First-principles data

Experiment gives unstrained SrTiO3 (cubic perovskite, Pm-3m) a highest zone-centre phonon of 546.1 cm⁻¹ (single crystal, 300 K, FTIR reflectivity).
Task: estimate the vdW-DF result for cubic perovskite strontium titanate ([001] axis strained uniaxially by -1%) (remark: without LO-TO splitting).
Answer: ω_max(Γ) 516 1/cm

Task: estimate the PBE+D3(BJ) result for In2Zn3Te6 (P3m1) (remark: without LO-TO splitting).
Answer: ω_max(Γ) 206 1/cm

Q: What does SevenNet-l3i5 (machine-learned potential) give for ZnPbSe2 (R-3m) ((0001) in-plane biaxial strain of -2.4%) (remark: without LO-TO splitting)?
A: The ω_max(Γ) is 150 1/cm.

Task: estimate the r²SCAN result for TiSiO4 (titanium orthosilicate) (F-43m) (under an applied pressure of 5 GPa) (remark: without LO-TO splitting).
Answer: ω_max(Γ) 1156 1/cm

Q: What does PET-OMat-S (machine-learned potential) give for NbTaC2 (R-3m) (under an applied pressure of 1.5 GPa) (remark: without LO-TO splitting)?
A: The ω_max(Γ) is 657 1/cm.

Q: What does Stillinger-Weber (force field) give for a freestanding sheet of WSSe (+1.5% in-plane biaxial strain) (remark: without LO-TO splitting)?
A: The ω_max(Γ) is 483 1/cm.

Q: What does PBE give for Si2GeSn (P3m1) (+1.5% biaxial strain in the (0001) plane) (remark: without LO-TO splitting)?
A: The ω_max(Γ) is 360 1/cm.

Task: estimate the PBEsol result for PtSrSb (P-6m2) ((0001) in-plane biaxial strain of +0.75%) (remark: without LO-TO splitting).
Answer: ω_max(Γ) 183 1/cm